{"compound": "Rh2In2Sn", "space_group": "P4/mbm", "method": "optPBE-vdW", "remark": "doubtful: it includes the strain energy of another functional's geometry", "formation enthalpy [eV/atom]": -0.2}
{"compound": "CoTi2Ge2", "space_group": "P4/mbm", "method": "SOGGA", "remark": "doubtful: it includes the strain energy of another functional's geometry", "formation enthalpy [eV/atom]": -0.6}
{"compound": "RhCoZnSn", "space_group": "F-43m", "method": "HSE06", "remark": "doubtful", "formation enthalpy [eV/atom]": -0.4}
{"compound": "Li2LaSbO4", "space_group": "Imma", "method": "HSE06", "formation enthalpy [eV/atom]": -2.1}
{"compound": "Y3GaSe6", "space_group": "Cmc21", "method": "HSE06", "formation enthalpy [eV/atom]": -1.8}
{"compound": "CdSiN2", "space_group": "Pna21", "method": "r2SCAN+SOC", "remark": "doubtful: it includes the strain energy of another functional's geometry", "formation enthalpy [eV/atom]": -0.7}
{"compound": "Ba3O", "space_group": "Cmme", "method": "PBEsol", "formation enthalpy [eV/atom]": -1.2}
{"compound": "Mg2Cd3Se3Te2", "space_group": "R3m", "method": "PET-MAD-S 1.6 (machine-learned potential)", "formation enthalpy [eV/atom]": -0.9}
{"compound": "ZrTaAlC", "space_group": "P63mc", "method": "LDA", "remark": "doubtful: it includes the strain energy of another functional's geometry", "formation enthalpy [eV/atom]": -0.7}
{"compound": "Hf2VS3Se3", "space_group": "Cm", "system": "sheet, 1 layer", "method": "LDA", "remark": "doubtful: it includes the strain energy of another functional's geometry", "formation enthalpy [eV/atom]": -1.2}
{"compound": "Sr3NiAg", "space_group": "C2/m", "method": "r²SCAN", "formation enthalpy [eV/atom]": -0.1}
{"compound": "HfGeTe", "space_group": "P4/nmm", "method": "r²SCAN", "remark": "doubtful: it includes the strain energy of another functional's geometry", "formation enthalpy [eV/atom]": -0.7}
{"compound": "Ga6P5Sb", "space_group": "Cm", "method": "SOGGA", "remark": "doubtful: it includes the strain energy of another functional's geometry", "formation enthalpy [eV/atom]": -0.2}
{"compound": "Ga7Te10", "space_group": "R32", "method": "PET-OMat-S (machine-learned potential)", "formation enthalpy [eV/atom]": -0.3, "expt.": "formation enthalpy -958 kJ/mol (relying on a tabulated enthalpy of Ga₂Te₃, at 298 K, by the electromotive force method)"}
{"compound": "Sn2S2SeTe", "space_group": "Pm", "system": "sheet, 1 layer", "method": "r2SCAN+rVV10", "remark": "doubtful: it includes the strain energy of another functional's geometry", "formation enthalpy [eV/atom]": -0.3}
{"compound": "PtCu5", "space_group": "P2/m", "method": "PBEsol", "formation enthalpy [eV/atom]": -0.1}
{"compound": "Pt3Al", "space_group": "P4/mbm", "method": "r²SCAN", "remark": "doubtful: it includes the strain energy of another functional's geometry", "formation enthalpy [eV/atom]": -0.7, "expt.": "formation enthalpy -280 kJ/mol (quoted from the de Boer 1988 and Pretorius 1991 compilations)"}
{"compound": "BaRhPtIn2", "space_group": "P4/nmm", "method": "PBEsol", "formation enthalpy [eV/atom]": -0.5}
{"compound": "BaNiZnAs2", "space_group": "I-4m2", "method": "r²SCAN", "formation enthalpy [eV/atom]": -0.7}
{"compound": "Pb4MgSeS4", "space_group": "I4/m", "method": "PBEsol", "formation enthalpy [eV/atom]": -0.7}
{"compound": "SrMg6La5", "space_group": "Immm", "method": "PBEsol", "formation enthalpy [eV/atom]": -0.1}
{"compound": "Cu4In2SnSb", "space_group": "Pm", "method": "GAM", "formation enthalpy [eV/atom]": 0.1}
{"compound": "Fr2HCl", "space_group": "R-3m", "method": "GAM", "remark": "doubtful: it includes the strain energy of another functional's geometry", "formation enthalpy [eV/atom]": -0.9}
{"compound": "ScIn2AlN4", "space_group": "R3m", "method": "vdW-DF3-opt2", "remark": "doubtful: it includes the strain energy of another functional's geometry", "formation enthalpy [eV/atom]": -0.7}